First-principles data

L10 NiPt (P4/mmm) | DFT-r2SCAN | magnetization M: 0.6 μB per atom; vs experiment: NiPt (disordered, Fm-3m): saturation moment per atom 0.25 μB (disordered, vibrating sample magnetometer)
BaGd (Pm-3m), +2% biaxial strain in the (001) plane | DFT-PBE | magnetization M: 3.9 μB per atom
AgNiSnO4 (Imma) | PBE+U | magnetization M: 0.1 μB per atom
Co₅Ge₂Si₃ (P4/mmm), at 8 GPa | DFT-r2SCAN | magnetization M: 0.4 μB per atom
Fe₃PdPtNi (P4mm) | DFT-PBE (remark: not the ground state) | magnetization M: 1.7 μB per atom
FePt₃ (P4/mmm), +1.5% biaxial strain in the (001) plane, other dimensions held | DFT-PBEsol | magnetization M: 0.0 μB per atom; vs experiment: unstrained Fe0.25Pt0.75 (alloy, Fm-3m): saturation moment per atom 0.94 μB (4.2 K, magnetization)
Mg3FeAlO6 (R3m) | PBE+U | magnetization M: 0.0 μB per atom
Mn₂SSe (P-6m2), +2% uniaxial strain along [1-100] | DFT-PBEsol | magnetization M: 0.0 μB per atom
CoAuAg₂ (Pmm2) | DFT-PBE | magnetization M: 0.5 μB per atom
NaTiSi₂O₆ (C2/c), +1.5% uniaxial strain along [100] | DFT-PBEsol | magnetization M: 0.1 μB per atom
MnCuF4 (Cmmm) | DFT (LDA) | magnetization M: 0.7 μB per atom
Sr₃Ni₂O₅ (Immm), -2.4% biaxial strain in the (100) plane | DFT-PBE | magnetization M: 0.0 μB per atom
LiBiV₂O₇ (P2₁) | PBE+U | magnetization M: 0.0 μB per atom
awaruite (Ni₃Fe) | DFT-PBEsol | magnetization M: 1.2 μB per atom; vs experiment: saturation moment per atom 1.22 μB (single crystal, 300 K, atomically ordered, volume magnetization)
Li₄Fe₃CoO₈ (C2/m) | DFT-r2SCAN | magnetization M: 0.9 μB per atom
MgCoGa₃O₇ (Cmme) | DFT-r2SCAN | magnetization M: 0.0 μB per atom
Mg₇MnAs₄ (P-42m), at 3 GPa | r2SCAN+rVV10 (remark: doubtful) | magnetization M: 0.2 μB per atom
BaScMnO₄ (Pnma) | PBE+U | magnetization M: 0.0 μB per atom
TiZrN₂ (P-6m2), on the lattice of HfZrN2 | DFT-PBE | magnetization M: 0.2 μB per atom
BiMn₃F₁₂ (Im-3m) | PBE+U | magnetization M: 0.8 μB per atom
fct FePt | DFT-PBEsol | magnetization M: 1.6 μB per atom; vs experiment: net moment 1.7 μB/atom
TiVO4 (I-4m2), +3.6% biaxial strain in the (001) plane | DFT-r2SCAN | magnetization M: 0.2 μB per atom
Rb2VO3F (Pnma) | DFT-r2SCAN | magnetization M: 0.0 μB per atom
Mn₂TeSe (P3m1), spins ferromagnetic | HSE03 | magnetization M: 2.5 μB per atom
Sr2IrCrO6 (P4/mmm) | DFT-r2SCAN | magnetization M: 0.0 μB per atom
ReFeAs (P-62m) | DFT-PBE | magnetization M: 0.1 μB per atom
Cs2NaCoF6 (R-3m), +0.5% biaxial strain in the (0001) plane | DFT-PBEsol | magnetization M: 0.4 μB per atom
BiCo7O12 (Im-3) | PBE+U | magnetization M: 0.1 μB per atom
CrHfCN (Cm) | WC | magnetization M: 0.0 μB per atom
MoVS2Se2 (P-6m2), -1.2% biaxial strain in the (0001) plane | SCAN | magnetization M: 0.2 μB per atom
SrRuO3 (Pnma) | DFT-PBEsol | magnetization M: 0.4 μB per atom; vs experiment: saturation moment per atom 0.28 μB (orthorhombic perovskite)
tetrataenite (NiFe), +1.5% uniaxial strain along [001], other dimensions held | DFT (LDA) | magnetization M: 1.6 μB per atom; vs experiment: unstrained Fe0.5Ni0.5 (alloy, Fm-3m): saturation moment per atom 1.65 μB (magnetisation)